{"compound": "NV⁻ center in diamond with two Ge atoms at cap sites and 0.57% ¹³C under (+1, +1, 0)% strain", "method": "r²SCAN hyperfine tensors in a cluster-correlation expansion", "T2* [µs]": 3.27, "T2 [ms]": 1.70}
{"compound": "La2 P1(110) surface", "space_group": "Fm-3m", "method": "r²SCAN+rVV10", "WF [eV]": 2.84}
{"compound": "cadmium pyrovanadate(110) surface", "space_group": "Fd-3m", "method": "r²SCAN+rVV10", "semilocal ionization energy [eV]": 6.92, "semilocal EA [eV]": 5.31}
{"compound": "Au1 Na7 O14 Sc6", "space_group": "P-1", "method": "DFT-r2SCAN", "computed energy band gap [eV]": 1.79}
{"compound": "WS2: monolayer WS2 with 3 W removed, structure 1f5eae", "method": "Our DFT code (PBEsol)", "energy relative to the starting structure [eV]": -0.39}
{"compound": "Bi2 Cl1 O4 Y1", "space_group": "P4/mmm", "experimental value": "optical gap = 2.5 eV (from a Tauc plot that assumes an indirect gap, at an unstated temperature, by diffuse reflectance, on a powder)", "method": "r²SCAN+rVV10", "computed energy band gap [eV]": 1.80}
{"compound": "Cs2 F6 Ga1 K1", "space_group": "Fm-3m", "method": "DFT-r2SCAN", "heat of formation [eV atom⁻¹]": -3.09}
{"compound": "NiAs-type IrSn", "space_group": "P63/mmc", "system": "(10-10) surface", "method": "DFT-PBE", "surface energy σ [J/m²]": 1.13}
{"compound": "Ca1 La1 Si2(001) surface", "space_group": "Pmmn", "system": "a different cut", "method": "DFT-r2SCAN", "WF [eV]": 2.30}
{"compound": "Ag1 Be1 Cs1 S2", "space_group": "Cmme", "method": "DFT-r2SCAN", "ρ_calc [g/cc]": 4.27, "energy above the convex hull of competing phases [meV per atom]": -13, "cohesive energy Ec [eV atom⁻¹]": 3.65}
{"compound": "GaAs, doped with 10^20.56 cm⁻³ Zn, grown at 1000 °C with anion share 0.8", "method": "VASP (PBEsol)", "base-10 logarithm of the hole concentration per cm³": 20.56, "decimal logarithm of the compensation charge density in cm⁻³": 17.74, "log10 of the solid solubility limit in atoms/cm³": 20.93, "supersaturation expressed as a chemical potential difference [eV]": -0.284}
{"compound": "Ba5 Cu1 Ni1 Pd3", "space_group": "P6_3mc", "method": "DFT-r2SCAN", "total magnetic moment per atom [μB/atom]": 0.00}
{"compound": "SrNi2Ge2", "space_group": "I4/mmm", "system": "(105) surface, no spin", "method": "r²SCAN+rVV10", "surface energy σ [J/m²]": 1.24}
{"compound": "Bi1 Rh1 Te1", "space_group": "Pc", "method": "r²SCAN+rVV10", "heat of formation [eV atom⁻¹]": -0.36}
{"compound": "NaMoO2(PO4)", "space_group": "Fddd", "method": "DFT-r2SCAN", "ρ_calc [g/cc]": 3.12, "energy above the convex hull of competing phases [meV per atom]": 29, "cohesive energy Ec [eV atom⁻¹]": 5.27}
{"compound": "Tc2 Y1", "space_group": "P6_3/mmc", "experimental value": "volume = 18.43 Å³/atom (diffraction)", "method": "DFT-PBE", "mean atomic volume [Å3/atom]": 18.5}
{"compound": "Cl1 Se1 Ti1", "space_group": "P2_1/m", "method": "r²SCAN+rVV10", "mean atomic volume [Å3/atom]": 21.9}
{"compound": "Al1 Lu2 Ru2", "space_group": "Immm", "method": "DFT-r2SCAN", "total magnetic moment per atom [μB/atom]": 0.00}
{"compound": "thallium(III) chloride", "space_group": "P-62c", "method": "r²SCAN+rVV10", "total magnetic moment per atom [μB/atom]": 0.00}
{"compound": "Si: silicon with 1 N and 2 O added, and 2 Si removed, in charge state −1, structure 701d43", "method": "Our DFT code (PBEsol)", "energy relative to the starting structure [eV]": 0.04}
{"compound": "rhombohedral perovskite cesium germanium chloride", "system": "gap: HSE06, wavelength: 589, thickness: 500", "method": "r²SCAN+rVV10 with independent particles and HSE06's gap", "ε∞ (IPA)": 4.04}
{"compound": "CsRh3Pb5", "space_group": "P6/mmm", "method": "DFT-PBE", "mean atomic volume [Å3/atom]": 31.1}
{"compound": "Ir2 La1 Sn2", "space_group": "P4/nmm", "method": "DFT-PBE", "mean atomic volume [Å3/atom]": 22.3}
{"compound": "Gd1 Ge2 Mn2", "space_group": "I4/mmm", "experimental value": "ordered moment = 7 μB (polycrystal, for Gd, 5 K, hot-neutron powder diffraction), saturation moment per atom = 0.72 μB (ThCr2Si2 type, 4.2 K, at 120 kOe)", "method": "DFT-r2SCAN", "remark": "the magnetic order is undecided", "maximum local moment m_max [μB]": 7.16, "μ_0M_s [T]": 0.00, "absolute DOS spin polarization at EF [%]": 0.0, "magnetic energy difference ΔE = E_other − EFM (lowest-energy other order) [meV per magnetic atom]": -51}
{"compound": "U2Mo3Ge4", "space_group": "P21/c", "method": "DFT-r2SCAN", "maximum local moment m_max [μB]": 2.15, "μ_0M_s [T]": 0.32, "absolute DOS spin polarization at EF [%]": 20, "magnetic energy difference ΔE = E_other − EFM (lowest-energy other order) [meV per magnetic atom]": 7}
{"compound": "MoC/HfO2 (2.9 nm)/SiO2 (0.4 nm) with 1 Al in the cap plane and 2 Pt in the contact plane", "method": "drift-diffusion with the PBEsol/HSE06 barrier", "transistor threshold voltage VTH [V]": 0.379, "channel sheet carrier density [10¹²/cm²]": 5.02}
{"compound": "CeMg2Si2-type BaPd2As2", "method": "DFT-r2SCAN", "ρ_calc [g/cc]": 7.45, "energy above the convex hull of competing phases [meV per atom]": -13, "cohesive energy Ec [eV atom⁻¹]": 4.05, "density of states at the Fermi level [per eV per atom]": 0.25}
{"compound": "Br1 Te1 Y1", "space_group": "Pmmn", "method": "DFT-HSE06", "computed energy band gap [eV]": 1.92}
{"compound": "cubic perovskite CsCaCl3", "space_group": "Pm-3m", "experimental value": "density = 2.9 g/cm³", "method": "DFT-r2SCAN", "ρ_calc [g/cc]": 2.93, "energy above the convex hull of competing phases [meV per atom]": -17, "cohesive energy Ec [eV atom⁻¹]": 3.95}
{"compound": "Be ZIF with Cl at position 2 and N at 4 and 5", "method": "Our DFT code (PBE-D3)", "bulk modulus B [GPa]": 16.8, "static permittivity": 2.08, "maximum diameter of a sphere that can be included [Å]": 8.92}
{"compound": "SnSe, doped with 10^20.4 cm⁻³ Na, grown at 600 °C with anion share 1", "method": "VASP (PBEsol with hybrid band edges)", "base-10 logarithm of the hole concentration per cm³": 20.40, "acceptor binding energy [eV]": 0.00163, "decimal logarithm of the compensation charge density in cm⁻³": 17.69, "supersaturation expressed as a chemical potential difference [eV]": 0.0655}
{"compound": "Cu3Ga/Ir(111) at −1% strain, 300 °C, 10000 Pa", "method": "RPBE", "remark": "counted from water less hydrogen", "ΔE_O [eV]": 0.92}